Calculations on La1 Zn1 [No. 221] with DFT (PBEsol) yield an incompressibility of 53 GPa.
Calculations on B2NP [P3m1] with DFT (PBEsol) (remark: doubtful) yield a linear thermal expansion coefficient parallel to the c axis at 300 K of 1.355 ppm/K.
Calculations on Ag1 As1 Ba1 [No. 194] with PET-OMAD-S (machine-learned potential) (remark: without LO-TO splitting) yield a highest Γ-point phonon frequency of 167 cm^-1.
Calculations on ferroelectric sodium nitrite with DFT (PBEsol) yield an incompressibility of 27 GPa. When it is measured, the bulk modulus is 21.9 GPa (single crystal, diamond-anvil single-crystal XRD).
Calculations on delafossite copper indium oxide [No. 166] with WC (remark: doubtful) yield a harmonic mean of the directional hole effective masses of 2.574 m₀.
With DFT (PBEsol), we obtain for zinc-blende aluminium arsenide [No. 216] a V/N of 23.0 Å³/atom. In the lab, it shows a volume of 22.67 Å³/atom (diffraction).
Calculations on MgZnO2 [R-3m] with DFT-LDA yield a V/N of 9.2 Å³/atom.
With DFT (PBE), we obtain for calcium carbodiimide (CaCN2) [No. 166] a conduction-band effective mass of 0.62 m₀.
With DFT (PBE), we obtain for CsCl-type CaTl [No. 221] a theoretical E_gap of 0.00 eV.
Calculations on fluorite-type PtGa2 [No. 225] with DFT (PBE) yield an average DOS within approximately ±0.2 eV of the Fermi level of 0.418 states/eV per atom and an average vF of 9.900 10⁵ m/s.
With DFT (PBE), we obtain for rock-salt silver monochloride a conduction-band effective mass of 0.27 m₀. Experiment gives it an electron mass of 0.43 m_e.
Calculations on B1 magnesium selenide with DFT (PBE) (remark: without LO-TO splitting) yield a highest Γ-point phonon frequency of 174 cm^-1.
With DFT (PBEsol), we obtain for As1 C1 Na1 O1 [No. 160] a formation enthalpy of -0.33 eV per atom.
With DFT (PBEsol), we obtain for Mg1 Pb1 Se2 [No. 166] (remark: without LO-TO splitting) a highest Γ-point phonon frequency of 221 cm^-1.
With DFT (PBE), we obtain for Ti2InC MAX phase (at 7.5 GPa) an average DOS within approximately ±0.2 eV of the Fermi level of 0.298 states/eV per atom.
With DFT (r2SCAN), we obtain for 3C-carborundum a V/N of 10.4 Å³/atom. Experiment gives SiC (F-43m) a volume of 10.35 Å³/atom (diffraction).